Calculated properties

r2SCAN meta-GGA run on Tl3LuAlCl15 in #20 finished: elastic shear modulus = 2 GPa, Young modulus = 6 GPa
r2SCAN meta-GGA run on KBaZrNbO6 in F-43m finished: elastic shear modulus = 105 GPa, Young modulus = 262 GPa
r²SCAN+U run on MgNi2O3 in #71 finished: elastic shear modulus = 117 GPa, Young modulus = 294 GPa
r2SCAN meta-GGA run on Bi3Al5O12 in #230 finished: elastic shear modulus = 88 GPa, Young modulus = 225 GPa
DFT (PBEsol) run on Y5Ge4Te in #59 finished: elastic shear modulus = 51 GPa, Young modulus = 126 GPa
r2SCAN meta-GGA run on Sc2Ta3C5 in #12 finished: elastic shear modulus = 208 GPa, Young modulus = 496 GPa
r2SCAN meta-GGA run on ordered Mg0.2Zn0.8S in #156 finished: elastic shear modulus = 31 GPa, Young modulus = 81 GPa
r²SCAN+rVV10 run on NaLi2Sr8Cu2Si4Cl5 in P2/m finished: elastic shear modulus = 25 GPa, Young modulus = 61 GPa
r2SCAN meta-GGA run on trirutile MgTa2O6 finished: elastic shear modulus = 102 GPa, Young modulus = 259 GPa
r2SCAN meta-GGA run on KTi2O4 in #59 finished: elastic shear modulus = 40 GPa, Young modulus = 104 GPa
r2SCAN meta-GGA run on NbN in Pm-3m finished: elastic shear modulus = 52 GPa, Young modulus = 147 GPa; vs experiment: NbN (hexagonal epsilon-NbN, P63/mmc): shear modulus = 200.5 GPa (ceramic, 300 K, ultrasonic interferometry); NbN (hexagonal): Young's modulus = 480 GPa
r2SCAN meta-GGA run on ThRu3 in Cmcm finished: elastic shear modulus = 57 GPa, Young modulus = 153 GPa
r2SCAN meta-GGA run on Cr2(CN2)3 in R-3c finished: elastic shear modulus = 48 GPa, Young modulus = 125 GPa
r2SCAN meta-GGA run on ordered BaSn0.5Ge0.5O3 in #225 finished: elastic shear modulus = 110 GPa, Young modulus = 271 GPa
r2SCAN meta-GGA run on HfC in #194 finished: elastic shear modulus = 128 GPa, Young modulus = 326 GPa; vs experiment: HfC (Fm-3m): shear modulus = 179 GPa (ceramic, 298 K, self-bonded sintered compact); HfC (rock salt, Fm-3m): Young's modulus = 424 GPa
r2SCAN meta-GGA run on Co2Cr3O12 in #198 finished: elastic shear modulus = 52 GPa, Young modulus = 130 GPa
r²SCAN+rVV10 run on BiMo2O7F in #2 finished: elastic shear modulus = 37 GPa, Young modulus = 90 GPa
r2SCAN meta-GGA run on CaPb(BO3)2 in #148 finished: elastic shear modulus = 54 GPa, Young modulus = 139 GPa
r2SCAN meta-GGA run on MnP-type RhSb finished: elastic shear modulus = 64 GPa, Young modulus = 167 GPa
r²SCAN+rVV10 run on Ag2MnGaSe4 in I-4 finished: elastic shear modulus = 10 GPa, Young modulus = 28 GPa
r2SCAN meta-GGA run on Ta2Co3Al in #194 finished: elastic shear modulus = 93 GPa, Young modulus = 241 GPa
r2SCAN meta-GGA run on Ti4Ir2Au2Zn in #139 finished: elastic shear modulus = 62 GPa, Young modulus = 165 GPa
r2SCAN meta-GGA run on HfAl4C4 in #164 finished: elastic shear modulus = 142 GPa, Young modulus = 340 GPa
r2SCAN meta-GGA run on Co12Zn3InN3 in #160 finished: elastic shear modulus = 91 GPa, Young modulus = 235 GPa